Calculated properties

Compound	Symmetry	System	lab value	Functional	Remark	Result
Co2PdGe	Fm-3m	-	-	DFT-r2SCAN	-	net spin moment 0.78 μ_B/atom
InGaAs2	P3m1	-	Ga0.5In0.5As (alloy, F-43m): band gap 0.81 eV	PBE0	-	computed VBM–CBM gap 1.03 eV
LuAuGe	P63mc	+1% uniaxial strain along [0001]	-	optB88-vdW	doubtful	density of electronic states g(E) within roughly 0.2 eV on either side of the Fermi level 0.151 states/eV per atom
Sc3AlN4	P-43m	-1.5% [110] uniaxial strain	-	DFT-r2SCAN	-	lowest zone-center optical phonon frequency (negative if imaginary) 223.4 cm-1
GeHgSTe	P4/mmm	-	-	DFT-PBEsol	-	volume per atom 23.7 Å^3/atom
AgScPBr	R3m	-	-	MACE-MPA-0 (machine-learned potential)	-	C11 80.35 GPa; C12 22.67 GPa; C13 -3.10 GPa; C33 15.89 GPa; C44 -2.82 GPa
LaCu2	P6/mmm	2 GPa	LaCu2 (P6/mmm) at ambient pressure: volume 20.76 Å³/atom (diffraction)	DFT-PBE	-	volume per atom 20.4 Å^3/atom
PtIrNiAl	R3m	-	-	DFT-r2SCAN	-	density of electronic states g(E) within roughly 0.2 eV on either side of the Fermi level 0.917 states/eV per atom
La2FeCoSi2	P-4m2	biaxially strained by -1.5% in the (001) plane	-	DFT-PBEsol	-	lattice parameter along the a axis 3.924 Å; cell length c 7.341 Å; mass per unit volume 6.591 g/cm^3; average nearest-neighbour interatomic distance 2.519 Å; shortest Fe–X distance (X in the first shell) 2.275 Å; first-shell Fe bond distance (max.) 2.275 Å
Hf3Zr3N4	Cm	-1% [001] uniaxial strain	-	DFT-PBEsol	-	lattice parameter along the a axis 15.70 Å; cell parameter along the b axis 3.220 Å; cell length c 5.506 Å; mass per unit volume 10.41 g/cm^3; average nearest-neighbour interatomic distance 2.244 Å; shortest Zr–X distance (X in the first shell) 2.267 Å
BaIn4Si3	P4/mmm	+2.4% [100] uniaxial strain	-	PET-MAD-S 1.6 (machine-learned potential)	-	E_strained − E_unstrained 0.908 meV atom⁻¹; σ (uniaxial, tension positive) 0.487 GPa
Zn2SnTe3	P3m1	-	-	rev-vdW-DF2	-	volume per atom 33.5 Å^3/atom
TiWO5	Pmn21	biaxially strained by -0.8% in the (001) plane	-	DFT-PBE	-	lattice parameter along the a axis 3.771 Å; cell parameter along the b axis 3.908 Å; cell length c 12.74 Å; mass per unit volume 5.513 g/cm^3; average nearest-neighbour interatomic distance 1.806 Å; shortest O–X distance (X in the first shell) 1.693 Å
Hf2ZrTiN4	P2/m	biaxially strained by -2% in the (100) plane	-	DFT-PBEsol	-	volume per atom 10.8 Å^3/atom
PbRu3O8	Cmmm	biaxially strained by -1% in the (001) plane	-	DFT-r2SCAN	-	density of electronic states g(E) within roughly 0.4 eV on either side of the Fermi level 0.571 states/eV per atom
YbHfWO6	P4mm	-	-	DFT-PBE	doubtful: it includes the strain energy of another functional's geometry	E_f -2.78 eV atom⁻¹
HfSi2O6	C222	-	-	HSE06@PBE	-	computed VBM–CBM gap 6.62 eV
BiFeAl2O6	R3	-	-	PET-OMat-S (machine-learned potential)	not the ground state	Hill-averaged shear modulus G_H 86.73 GPa; Hill Young's modulus E_H 221.3 GPa; C11 324.1 GPa; C12 132.8 GPa; C13 77.77 GPa; C33 272.1 GPa
Al2PAs	P3m1	-	-	GFN1-xTB (tight binding)	without LO-TO splitting	top zone-centre optical mode 389 cm-1
BaSnO3	Pm-3m	8 GPa	BaSnO3 (Pm-3m) at ambient pressure: volume 13.87 Å³/atom (diffraction)	PET-OMAD-S+D3(BJ) (machine-learned potential)	-	volume per atom 13.2 Å^3/atom
IrPd2Ni5Si8	Pm	+1.5% [100] uniaxial strain	-	r2SCAN+SOC	-	density of electronic states g(E) within roughly 0.4 eV on either side of the Fermi level 0.291 states/eV per atom
tetrataenite (NiFe)	-	-	-	MACE-MPA-0 (machine-learned potential)	-	Hill-averaged shear modulus G_H 86.87 GPa; Hill Young's modulus E_H 224.4 GPa; C11 313.1 GPa; C12 80.23 GPa; C13 131.3 GPa; C33 308.0 GPa
SbBiSeTe2	-	nanosheet	-	DFT-PBE	doubtful	ionization energy 5.21 eV
SrF2	Pnma	-	-	DFT (LDA)	-	computed minimum direct band gap 6.596 eV
Tl3NbSe4	I-43m	-	-	revPBE	-	computed minimum direct band gap 2.194 eV
HfTiNbN3	I4mm	biaxially strained by +1.5% in the (110) plane	-	DFT-PBEsol	-	density of electronic states g(E) within roughly 0.2 eV on either side of the Fermi level 0.355 states/eV per atom; E_strained − E_unstrained 8.929 meV atom⁻¹; average in-plane stress (tensile positive) 9.159 GPa
cubic NaTaO3	Pm-3m	+3% uniaxial strain along [001]	-	SevenNet-0+D3(BJ) (machine-learned potential)	without LO-TO splitting	top zone-centre optical mode 573 cm-1
RuNiGe2	P21	+3% equibiaxial strain in (010), other strain components zero	-	DFT-PBE	-	E_strained − E_unstrained 23.17 meV atom⁻¹; average in-plane stress (tensile positive) 8.313 GPa
CuSbSe2	P4mm	-	CuSbSe2 (Pnma): formation enthalpy -98.5 kJ/mol (298 K, EMF)	r2SCAN+rVV10	doubtful: it includes the strain energy of another functional's geometry	E_f -0.05 eV atom⁻¹
ZnPbO2	P4mm	-2% uniaxial strain along [100]	-	optB88-vdW	-	computed minimum direct band gap 2.162 eV
ZrHf2NbN4	Cmmm	-	-	DFT-PBE	-	volume per atom 11.5 Å^3/atom
WMo3	P2/m	+3% [100] uniaxial strain	-	EAM (force field)	-	volume per atom 15.9 Å^3/atom